First-principles data

Ba₂Mn₂O₅ in #74 / r²SCAN / mean atomic volume: 14.6 Å³ per atom
Co₅SiB₂ in #140, (0 0 1) face / r²SCAN / electron work function: 4.81 eV
marcasite-type ruthenium diarsenide in #58 / r²SCAN / calculated density: 8.24 g/cm^3 / ΔE vs. competing phases: -139 meV per atom / cohesive energy: 4.46 eV per atom; vs experiment: density = 8.25 g/cm³ (marcasite, from X-ray cell)
alpha-Fe2O3 in R-3c / r²SCAN / calculated density: 5.32 g/cm^3 / ΔE vs. competing phases: -80 meV per atom / cohesive energy: 5.26 eV per atom; vs experiment: density = 5.1 g/cm³ (293 K), cohesive energy = 2404.3 kJ/mol (standard enthalpy of atomisation at 298 K)
Fe₅Co₆Si in #71, u: 5.6, double counting: fixed, bands: pbesol, kelvin: 600 / PBEsol+DMFT at 600 K with U = 5.6 eV and a fixed double counting, paramagnetic / paramagnetic DMFT band gap: 0.0 eV / maximum single-axis long-lived local moment of the paramagnetic phase from DMFT: 2.47 Bohr magnetons / maximum root-mean-square z component of the instantaneous local moment in DMFT: 2.72 Bohr magnetons
Mo₄O₁₁ in #26 / r2SCAN+U / mean atomic volume: 15.5 Å³ per atom; vs experiment: Mo4O11 (Pna21): volume = 15.03 Å³/atom (diffraction)
Tl₄SiS₄ in #9 / HSE06, with r2SCAN's spin-orbit correction / calculated absorber band gap in the cell: 2.27 eV; vs experiment: Tl4SiS4 (phase not stated): band gap = 2.2 eV
Cs₂Li₃GaO₄ in #72 / DD-RSH-CAM with spin-orbit coupling / calculated DD-RSH-CAM minimum direct gap minus fundamental gap: 0.00 eV
GaO in Imm2 / HSE06 / calculated direct band gap: 2.84 eV
Zr₂NiAs₂ in #194 / r²SCAN / heat of formation: -1.14 eV per atom
HfCoSi in #62 / r²SCAN / maximum local magnetic moment: 0.80 Bohr magnetons / magnetic polarization J: 0.22 T / absolute DOS spin polarization at EF: 16 % / min(E_non-FM) − EFM: 17 meV per magnetic atom
TcOs₃ in #194 / r²SCAN / mean atomic volume: 14.0 Å³ per atom
Hg₂GeSe₄ in #82 / HSE06 / calculated direct band gap: 1.24 eV; vs experiment: band gap = 1.17 eV (low-temperature tetragonal)
CrB-type scandium monosilicide / r²SCAN / shear modulus μ: 76 GPa / Young's modulus of elasticity: 185 GPa
Mo3Mn3C in Fd-3m / r²SCAN / heat of formation: -0.05 eV per atom
MgCr2O4 in Fd-3m / HSE06 / calculated band gap: 4.76 eV; vs experiment: MgCr2O4 (Fd-3m): band gap = 2.98 eV (nanostructure)
MgPdTe in #216 / r²SCAN / incompressibility: 83 GPa
ABW-type RbAlSiO₄ / PBE0 / magnetic moment: 0.00 μB/atom
K₂Pb(OH)₆ (potassium hexahydroxyplumbate) in #148 / r2SCAN+rVV10 / fraction of the positive contribution to thermal expansion canceled by modes with negative Grüneisen parameters at 300 K (r2SCAN): 0.00 %
Y₂MoO₆ in #121 / HSE06 / calculated band gap: 4.99 eV
TiCuSiAs in P4/nmm / optB86b-vdW / mean atomic volume: 14.5 Å³ per atom
hexagonal Li2O2 in P63/mmc / r2SCAN+rVV10 / heat of formation: -1.57 eV per atom; vs experiment: formation enthalpy = -151.7 kcal/mol (298 K)
HfCd in #129 / optB86b-vdW / heat of formation: -0.10 eV per atom
FeNi₅P in #123, (1 1 2) face / r²SCAN / surface formation energy: 1.96 J m⁻²
Li₆MgGa₂ in #166, (112̄3) face / r²SCAN / surface formation energy: 0.69 J m⁻²
BaZn(CO₃)₂ in #148 / r2SCAN+rVV10 / mean atomic volume: 12.2 Å³ per atom
CaMnSe₂ in #166 / r2SCAN+rVV10 / heat of formation: -1.58 eV per atom
Mg₂Sn (dimagnesium stannide) in #189, (101̄1) face / r²SCAN / surface formation energy: 0.61 J m⁻²
Sr₃Fe₂O₅ in #71 / HSE06 / maximum local magnetic moment: 3.40 Bohr magnetons / magnetic polarization J: 0.00 T / min(E_non-FM) − EFM: -106 meV per magnetic atom; vs experiment: ordered moment = 2.76 μB (for Fe, 1.4 K, neutron powder diffraction)
YCoGa₃Ge in #107 / r²SCAN / calculated density: 6.90 g/cm^3 / ΔE vs. competing phases: 15 meV per atom / cohesive energy: 4.02 eV per atom / Fermi-level density of states: 0.25 per eV per atom
Ti₃Pt in #223, (1 1 1) face / r²SCAN / electron work function: 3.59 eV
NaFe4B4 in P42/n / r²SCAN / calculated density: 5.17 g/cm^3 / ΔE vs. competing phases: 181 meV per atom / cohesive energy: 5.00 eV per atom / Fermi-level density of states: 0.56 per eV per atom